{"formula": "TlCuSn2S4", "sg": "Cmcm", "xc": "r²SCAN", "volume [Å³ per atom]": 23}
{"formula": "monoclinic AuRb₅O", "sg": "C2/c", "xc": "r²SCAN", "volume [Å³ per atom]": 48}
{"formula": "tetragonal NiCoFeMo", "sg": "I-4m2", "xc": "r²SCAN", "volume [Å³ per atom]": 12}
{"formula": "hexagonal AlFe₃Ti₂", "sg": "P6₃/mmc", "xc": "r²SCAN", "volume [Å³ per atom]": 14}
{"formula": "monoclinic C₈H₅FeNO₂S", "sg": "P2₁/m", "xc": "r2SCAN+rVV10", "volume [Å³ per atom]": 12, "observed": "volume 12.27 Å³/atom (100 K, diffraction)"}
{"formula": "Sb2(HPO3)3", "sg": "P-1", "xc": "r²SCAN", "volume [Å³ per atom]": 14, "observed": "volume 13.85 Å³/atom (diffraction)"}
{"formula": "BaSrNb4O12", "sg": "P4/mmm", "xc": "r²SCAN", "volume [Å³ per atom]": 14}
{"formula": "Ba3CaLa2Cu6O13", "sg": "Cm", "xc": "r2SCAN+U", "volume [Å³ per atom]": 14}
{"formula": "C12H8Br2CoN4", "sg": "Pnnm", "xc": "r2SCAN+rVV10", "volume [Å³ per atom]": 13}
{"formula": "orthorhombic Ni₁₀HfCa", "sg": "Pmmm", "xc": "r²SCAN", "volume [Å³ per atom]": 13}
{"formula": "orthorhombic Ag₂Ca₅Sr₂", "sg": "Cmce", "xc": "r²SCAN", "volume [Å³ per atom]": 39}
{"formula": "hexagonal NiFrBr₃", "sg": "P6₃/mmc", "xc": "r2SCAN+U+rVV10", "volume [Å³ per atom]": 31}
{"formula": "triclinic Co₃Fe", "sg": "P-1", "xc": "r²SCAN", "volume [Å³ per atom]": 11}
{"formula": "FeIn2S4", "sg": "I-42m", "xc": "r2SCAN+rVV10", "volume [Å³ per atom]": 24}
{"formula": "rhombohedral AcRbS₂", "sg": "R-3m", "xc": "r2SCAN+rVV10", "volume [Å³ per atom]": 32}
{"formula": "Ti2AsN", "sg": "R3m", "xc": "r²SCAN", "volume [Å³ per atom]": 13}